Computed values

Al3AsP2 [Cmc21] / HSEsol / calculated bandgap 2.5 eV
(11-20) NaBiTe2 surface [R3m], 7.9 Å slab / r²SCAN / ionization energy 5.1 eV
Mn2SbBi [P-6m2], (11-20) surface, 8.4 Å film / PBE / average distance from each atom to its closest neighbor 2.738 Å / slab thickness between the outermost nuclei 6.668 Å / separation of the closest pair of atoms 2.708 Å
SrFe2As2 (strontium iron arsenide) [I4/mmm], (100) surface, 4.0 Å slab / PBE (remark: doubtful) / average distance from each atom to its closest neighbor 2.444 Å / slab thickness between the outermost nuclei 3.467 Å / separation of the closest pair of atoms 2.284 Å
CuCd2GaS4 [I-42m], substitutional Ag on the Cu site (Ag_Cu), 1 out of 5 / vdW-DF-cx / calculated largest Eg near the Fermi energy 0.863 eV / calculated HOMO-LUMO energy gap ΔEHL 0.863 eV
(10-11) β-quartz-type beryllium difluoride surface, 6.6 Å slab / HSE06 / ionization energy 11.0 eV
Cu3Al2, (001)-oriented film, ~10 Å thick ({103} of the parent tetragonal lattice) / PBE / WF 4.4 eV
InGa4Sb5 [R3m], (11-20) surface, 4.5 Å film / PBE / average distance from each atom to its closest neighbor 2.668 Å / slab thickness between the outermost nuclei 3.166 Å / separation of the closest pair of atoms 2.645 Å
AgIO3 (silver(I) iodate) [P63] / PBE+D3(BJ) / hole effective mass (harmonic mean over directions) 2.885 m_e
A15 niobium-three-tin / PBEsol / heat of formation -0.2 eV atom⁻¹ [measured: NbSn0.3333 (alloy, Pm-3n): formation enthalpy -21.59 kJ/mol, or -0.1678 eV/atom (298 K, Knudsen effusion mass spectrometry at high temperature)]
In2Ga2BAlAs6 [Cm] / r²SCAN (remark: doubtful: it includes the strain energy of another functional's geometry) / ΔE_mix vs. Cm In2Ga3AlAs6 and Cm In2B3AlAs6 8.508 meV/atom
InTaS2Se2 [Pm], 2D slab, number of layers: 1 / HSE06@PBE (remark: doubtful) / E_vac − E_CBM 5.1 eV
Cs4WSeO6 [P3] / PBE (remark: doubtful: it includes the strain energy of another functional's geometry) / heat of formation -1.6 eV atom⁻¹
(11-20) Ge3Si surface [R3m], slab thickness 7.9 Å, H-passivated / HSE06@PBE / calculated bandgap 1.8 eV
CoPtGeSi [Pmn21], (100) surface, 5.2 Å film / PBEsol / WF 4.8 eV
Fe4CoNi3Al8 [Pm-3m] / PET-OMat-S (machine-learned potential) / arithmetic mean of the Voigt and Reuss shear moduli 107.8 GPa / Young's modulus E in the Hill approximation 267.8 GPa / highest Γ-point phonon frequency of the simulation cell 400.5 1/cm / ΔE_mix vs. Fm-3m FeNiAl2 and Fm-3m FeCoAl2 -10.20 meV/atom / VRH Poisson's ratio 0.243 / longitudinal wave velocity of the polycrystalline aggregate 7.296 km s⁻¹